trigonal B5AlP4As2 (#156) by HSE06 (remark: doubtful) => computed smallest valence-to-conduction band gap at the same k-point 2.105 eV
Cu2GeSSe2 (Cmc21) by HSE06 => effective mass of electrons 0.14 m₀
rhombohedral ordered NbSe1.75S0.25 (#160) by PET-MAD-S 1.6 (machine-learned potential) (remark: doubtful: it includes the strain energy of another functional's geometry) => formation energy from the elements -1.02 eV/atom
Cs2MgPbCl6 (Fm-3m) by PBEsol+D3(BJ) => effective mass of electrons 0.44 m₀
tetragonal Sr-Ca-Ga compound SrCa2Ga (#123) by OFR2 => formation energy from the elements -0.20 eV/atom
Sn2GeSi (C2) by PET-OMat-S (machine-learned potential) => Debye temperature (elastic) 274.5 K
trigonal Co-Ag-Al compound Co2AgAl (#156), -1% [1-100] uniaxial strain by SevenNet-l3i5 (machine-learned potential) => mean atomic volume 13.8 Å^3/atom
tetragonal Ta-Nb-Mo compound TaNb2Mo3 (#123) by PET-MAD-S 1.6 (machine-learned potential) => G_VRH 67.63 GPa, Young's modulus E in the Hill approximation 178.0 GPa, elastic modulus C11 284.2 GPa, elastic modulus C12 98.92 GPa, elastic modulus C13 99.76 GPa, elastic modulus C33 282.2 GPa
triclinic ScPOTeSe2 (#1) by HSE06 => mean atomic volume 26.5 Å^3/atom
rhombohedral Mg-Sc-Co-Ni compound MgScCo3Ni (#160) by LDA => computed bandgap 0.00 eV
monoclinic ordered In0.75Ga0.25P0.5Sb0.5 (#8), pressure: 2 GPa by SG4 => computed bandgap 0.00 eV
GaAl3As3Sb (Amm2) by HSE06 => mean atomic volume 24.5 Å^3/atom
orthorhombic ZrTaO4F (#17) by r2SCAN (remark: doubtful: two programs disagree under PBEsol) => orientationally averaged effective hole mass (harmonic average) 1.939 m₀
tetragonal ordered Cs0.5Rb0.5In0.5Ga0.5O2 (#82) by r²SCAN+D4 => mean atomic volume 18.5 Å^3/atom
monoclinic ordered Ga0.25Al0.75 (#12) by PBEsol => formation energy from the elements 0.01 eV/atom
monoclinic CoC2N2S2 (#12), pressure: 0.5 GPa by rVV10 (remark: doubtful) => lowest zone-center optical phonon frequency (negative if imaginary) 59.63 cm^-1
monoclinic Sr6Bi3I2Br (#12) by PET-OMat-S (machine-learned potential) => G_VRH 10.36 GPa, Young's modulus E in the Hill approximation 26.39 GPa, maximum zone-centre vibrational frequency of the computational cell 124.9 cm^-1, excess enthalpy over a mechanical mixture of R-3m Sr2BiI and R-3m Sr2BiBr 3.409 meV atom⁻¹, Poisson's ratio from the Hill-averaged bulk and shear moduli 0.273, longitudinal wave speed cL in a polycrystal 2.580 km s⁻¹
trigonal GeS2 (germanium disulphide) (#152), under biaxial strain of +1.5% in the (0001) plane by r2SCAN => mean atomic volume 24.0 Å^3/atom [experimental value: unstrained GeS2 (I-42d): volume = 22.88 Å³/atom (diffraction)]
trigonal NaInS2 (sodium indium sulfide) (#164) by r2SCAN => orientationally averaged effective hole mass (harmonic average) 0.712 m₀
tetragonal ordered TiPtNiIn0.5Al0.5 (#115) by optB88-vdW => density of states N(E) averaged over approximately EF ± 0.2 eV 0.827 states/eV per atom
triclinic Na2YKI5Br (#1), at the lattice parameters of Na2YAgI5Br by revM06 => computed bandgap 6.10 eV
triclinic ordered RuAl0.75In2.25 (#1), +2.4% (001) biaxial strain, out-of-plane dimension fixed by r²SCAN+D3(BJ)-ATM => total energy per atom referenced to zero strain 16.07 meV atom⁻¹, average of the two in-plane principal stresses (tension taken as positive) 4.850 GPa
tetragonal NaCa2PO (#123) by SOGGA => elastic modulus C13 18.56 GPa, elastic modulus C33 147.2 GPa, elastic modulus C44 40.19 GPa, Poisson's ratio from the Hill-averaged bulk and shear moduli 0.193, longitudinal wave speed cL in a polycrystal 7.044 km s⁻¹, transverse wave speed cT in a polycrystalline solid 4.344 km s⁻¹
Al4PAsSb2 (P-4m2) by HISS+SOC => mean atomic volume 25.0 Å^3/atom